Calculated properties

MgS (space group P42/mnm) by DFT-r2SCAN -> atomic volume 23.5 Å³/atom; vs experiment: MgS (Fm-3m): volume 17.61 Å³/atom (diffraction)
B2 CoFe (space group Pm-3m), -2.4% biaxial strain in the (110) plane by MEAM (force field) (remark: without LO-TO splitting) -> highest Γ-point phonon frequency 334 cm-1
HfMoTi2Si4 (space group Pm) by DFT-r2SCAN -> atomic volume 15.1 Å³/atom
SnGe2Se6 (space group C2/c) by AM05 (remark: doubtful) -> hole conductivity effective mass (directional harmonic mean) 0.835 m₀
Ca3Pt4Zn (space group I4/mmm, no. 139) by PET-OMAD-S (machine-learned potential) -> shear modulus (VRH average) 31.45 GPa, isotropic Young's modulus in the Voigt–Reuss–Hill (VRH) scheme 85.31 GPa, C11 128.9 GPa, C12 66.18 GPa, C13 93.20 GPa, C33 141.2 GPa
SrZn2SnGe (space group I4mm, no. 107) by DFT-PBEsol -> DOS near EF (about ±0.2 eV) 0.262 states/eV per atom, Drude ħω_p (rms average over x, y and z) 3.992 eV, in-plane Drude plasma frequency 4.361 eV, Drude plasma frequency for light polarized along c 3.124 eV, (ρλ)_avg over directions 23.91 10⁻¹⁶ Ω m², ρλ perpendicular to the c-axis 21.18 10⁻¹⁶ Ω m²
NbTa2C2 (space group R-3m, no. 166) by SG4 -> heat of formation -0.68 eV per atom
Pt4Pd6LiAu (space group I4/mmm, no. 139) by r2SCAN+rVV10 -> DOS near EF (about ±0.4 eV) 1.224 states/eV per atom